Simulation summary

| Formula | Symmetry | System | experiment | Method | Remark | Result |
|---|---|---|---|---|---|---|
| CoUBa2S6 | Fm-3m, no. 225 | - | - | PBEsol+SOC | - | N(E) within ~0.4 eV of EF 0.670 states/eV per atom; highest spin moment of any atom 0.604 Bohr magnetons; highest atom-resolved orbital moment mL in absolute value 0.658 Bohr magnetons |
| cubic perovskite MoBaO3 | - | - | - | r2SCAN+rVV10 | - | N(E) within ~0.4 eV of EF 0.377 states/eV per atom |
| Zr2PbSrSe6 | Pmn21, no. 31 | - | - | r2SCAN meta-GGA | - | ΔEf -1.53 eV/atom |
| Cu4Ca2SiGe | P-3m1, no. 164 | point defect Pd_Cu (next to 3 Cu and 3 Si), site fraction 1/16 | - | r2SCAN meta-GGA | - | lattice parameter a 4.123 Å; cell length c 9.892 Å; average distance from the dopant site to its 6 nearest neighbors 2.535 Å; volumetric strain based on volume per atom 0.690 % |
| PdYMg2 | Cmcm, no. 63 | point defect Au_Pd, site fraction 1/6 | - | DFT (PBEsol) | - | ΔE_sub -0.01 eV |
| NaCsSb | I4/mmm, no. 139 | point defect As_Sb, site fraction 1/10 | - | r2SCAN meta-GGA | - | lattice parameter a 5.501 Å; cell length c 16.46 Å; average distance from the dopant site to its 5 nearest neighbors 2.971 Å; volumetric strain based on volume per atom -1.601 % |
| Mo2WCr3C6 | P3m1, no. 156 | point defect Va_C^0 (site 2 of 6), supercell of 48 atoms | - | r2SCAN meta-GGA | - | mean radial displacement of the defect's first coordination shell (positive outward) 0.014 Å; largest displacement magnitude among host-lattice atoms 0.033 Å |
| TaKO3 | Cmmm, no. 65 | - | TaKO3 (Pm-3m): band gap = 3.55 eV (295 K, spectroscopic ellipsometry) | DD-RSH-CAM | - | calculated largest energy gap near the Fermi level 4.899 eV; calculated HOMO-LUMO energy gap ΔEHL 4.899 eV |
| Sc4CSe2S | Cmmm, no. 65 | - | - | PET-MAD-S 1.6 (machine-learned potential) | - | volume per atom 18.0 Å3/atom |
| (110) Al3CoRhIr surface | P4mm, no. 99 | t_film = 4.2 Å | - | HSE06 hybrid DFT | - | magnetic moment per atom 0.25 Bohr magnetons per atom |
| In2CdSiAs4 | I-42m, no. 121 | point defect In_Si^0, 32-atom supercell, elemental reference states | - | DFT-LDA | doubtful: it includes the strain energy of another functional's geometry | formation enthalpy 0.37 eV |
| BiLu2O2 | I4/mmm, no. 139 | - | - | MACE-MPA-0 (machine-learned potential) | - | volume per atom 19.0 Å3/atom |